Simulation summary

Compound; Symmetry; Case; Method; Result; expt.
Sb2S2Te; I4/mmm; at 6 GPa; r²SCAN; calculated band gap 0.00 eV; -
Li8TiGeO8; Amm2; on the lattice of Li8SiGeO8; PBEsol+U; CBM effective mass 0.84 m0; -
2H-tungsten diselenide; P63/mmc, #194; -; GW (G0W0@PBE); calculated lowest direct bandgap 1.971 eV; smallest direct gap = 1.69 eV (as the energy of the A exciton, extrapolated to 0 K, by reflectance contrast spectroscopy, on a flake 20 nm thick)
CBTSe (BaCu2SnSe4); Ama2, #40; -0.8% equibiaxial strain in (100); GGA-PBE; E_strain 0.624 meV per atom; -
Cu4SnAs; P4mm; -; MACE-MPA-0 (machine-learned potential); stiffness matrix element C44 15.92 GPa; -
Ge3Si2; R3m, #160; +3% equibiaxial strain in (100); SevenNet-l3i5 (machine-learned potential); volume per atom 23.1 Å3/atom; -
cobalt digermanide (CoGe2); Cmce, #64; -; vdW-DF2; density of electronic states g(E) within roughly 0.4 eV on either side of the Fermi level 0.429 states/eV per atom; -
Sn3Si5C4Ge4; P3m1, #156; at 7.5 GPa; r²SCAN; "unit-cell edge length a 3.565 Å; c-axis lattice parameter 24.13 Å; crystallographic density Dx 5.221 g/cm^3; nearest-neighbor distance averaged over all atoms 2.127 Å; shortest C nearest-neighbour distance 1.870 Å; longest C bond length in the first coordination shell 2.181 Å"; -
ScGaSnO5; P2/m; -; GGA-PBE; CBM effective mass 0.36 m0; -
GeSnO4; P-4m2, #115; -; revPBE; calculated band gap 0.62 eV; -
δ-vanadium nitride; -; using the VO cell parameters; GGA-PBEsol; maximum site-projected spin moment 0.000 μB; -
Ti2ZrMoGe4; C2/m, #12; -; GGA-PBE; formation energy from the elements -0.32 eV per atom; -
manganese disulfide (MnS2); Pnnm, #58; -; RPBE; net magnetization 0.00 μB/atom; -
D03-ordered triiron aluminide; -; at 5 GPa; PET-OMat-S (machine-learned potential); volume per atom 11.2 Å3/atom; -
CaYVO4; Cmcm, #63; -; PBE+U; "unit-cell edge length a 5.412 Å; b-axis length 12.03 Å; c-axis lattice parameter 5.451 Å"; -
IrCoGeSi; P21, #4; uniaxial [001] strain of +1%; r²SCAN; "longest Si bond length in the first coordination shell 3.102 Å; average lateral strain -0.366 %"; -